Simulation summary

When trigonal MgZnSSe (P3m1) ((0001) biaxial strain, ε = -1.5%) is calculated with DFT (PBEsol), the mean electron mass is 0.17 m_e. We ran PBEsol+D3(BJ) on orthorhombic Sn$_2$PbSi (Pmm2) (under biaxial strain of +1.5% in the (001) plane, other dimensions fixed) and found that its mean Fermi velocity is 5.378 10⁵ m/s. We ran vdW-DF2 on tetragonal AuAgSb (P4/nmm) (remark: doubtful: it includes the strain energy of another functional's geometry) and found that its energy of formation is 0.34 eV/atom. When hexagonal Hf$_2$ZrMoN$_4$ (P$\bar{6}$m2) (P$\bar{6}$m2 ordering, 14% unlike pairs) is calculated with TPSS, the density of states within about 0.4 eV of the Fermi level is 0.421 states/eV per atom. When monoclinic Sc$_2$GaAl$_3$N$_6$ (C2/m) is calculated with PET-OMat-S (machine-learned potential), the bulk modulus is 219 GPa. We ran PBE+D3(BJ) on tetragonal AgSbF$_2$Br$_2$ (P4mm) and found that its density of states within about 0.2 eV of the Fermi level is 0.088 states/eV per atom. We ran r2SCAN meta-GGA on 3C-SiC (F-43m) (-1% uniaxial strain along [001]) and found that its density is 3.240 g/cm³, its mean distance to the nearest neighbour is 1.883 Å, its shortest distance from Si to its first shell of neighbours is 1.883 Å, its longest distance from Si to its first shell of neighbours is 1.883 Å and its mean transverse strain is 0.250 %. When unstrained SiC (β, cubic, F-43m) is measured, the density is 3.21 g/cm³ (theoretical). When rhombohedral YAlSe$_3$ (R$\bar{3}$c) is calculated with PW91 (remark: doubtful: it includes the strain energy of another functional's geometry), the energy of formation is -1.19 eV/atom. We ran r2SCAN+D3(BJ) on zinc-blende AlP (at a pressure of 3 GPa) and found that its mean electronic relative permittivity is 7.328, its long-wavelength refractive index (mean over directions) is 2.707 and its birefringence (extraordinary less ordinary index) is 0.000. Experiment gives AlP (cubic, F-43m) at ambient pressure an electronic permittivity of 7.6. Experiment gives AlP (zincblende, F-43m) at ambient pressure a refractive index of 3 (300 K). When orthorhombic Na$_2$PtO$_2$ (Immm) ((001) biaxial strain, ε = +1.2%) is calculated with DFT (PBE) (remark: without LO-TO splitting), the top optical phonon is 526 cm-1. When SnSiO3 (R-3) is calculated with MACE-MPA-0 (machine-learned potential), the elastic constant C44 is 8.54 GPa and the Poisson's ratio (Hill average) is 0.301. When tetragonal Sr$_2$HfTiO$_6$ (P4/mcc) is calculated with PBE+U (remark: doubtful: it includes the strain energy of another functional's geometry), the energy relative to the I4/m order is 7.096 meV/atom. When tetragonal AuCu$_2$ (I4/mmm) (+0.5% [110] uniaxial strain) is calculated with DFT (PBE), the volume is 14.1 Å³/atom. We ran HSE03 on wurtzite GaP (P63mc) and found that its calculated smallest direct gap is 1.913 eV. In the lab, GaP (wurtzite, P63mc) shows a band gap of 2.13 eV (nanostructure, 4 K). When cubic Cs$_2$SeBr$_6$ (Fm$\bar{3}$m) is calculated with HSE06@PBE, the calculated smallest direct gap is 3.147 eV. We ran MS2 on TaNbVN3 (P3m1) (+2% uniaxial strain along [1-100], other dimensions held) and found that its density of states within about 0.2 eV of the Fermi level is 0.091 states/eV per atom. We ran DFT (PBE) on orthorhombic NaLiSi$_2$ (Imm2) and found that its lattice constant a is 4.609 Å, its lattice constant b is 6.949 Å, its lattice constant c is 6.621 Å, its density is 1.348 g/cm³, its mean distance to the nearest neighbour is 2.534 Å and its shortest distance from Na to its first shell of neighbours is 2.899 Å. We ran DFT (PBEsol) on orthorhombic WPtPd (Imm2) (under biaxial strain of -3.6% in the (001) plane, other dimensions fixed) and found that its density of states within about 0.2 eV of the Fermi level is 0.522 states/eV per atom, its mean Fermi velocity is 5.440 10⁵ m/s, its energy relative to the unstrained cell is 95.23 meV/atom and its mean in-plane stress, positive in tension is -31.59 GPa. We ran DFT (PBEsol) on Sr2TiSnO6 (Pmm2) (remark: doubtful: it includes the strain energy of another functional's geometry) and found that its energy of formation is -2.75 eV/atom. When cubic LiAgS (F$\bar{4}$3m) is calculated with MS2, the bulk modulus is 58 GPa. We ran HSE06@PBE on orthorhombic Cd$_3$Se$_2$Te (Cmc2$_1$) (-2.4% [100] uniaxial strain) and found that its calculated smallest direct gap is 1.379 eV. When orthorhombic GaAlAsSb (Pmm2) is calculated with HSE06 hybrid DFT, the calculated band gap is 0.87 eV. We ran r2SCAN meta-GGA on a sheet of NbSSe (remark: doubtful) and found that its work function is 5.81 eV. When orthorhombic Pb$_3$CdTe$_4$ (Imma) ((100) biaxial strain, ε = -0.8%) is calculated with r2SCAN meta-GGA, the volume is 32.9 Å³/atom.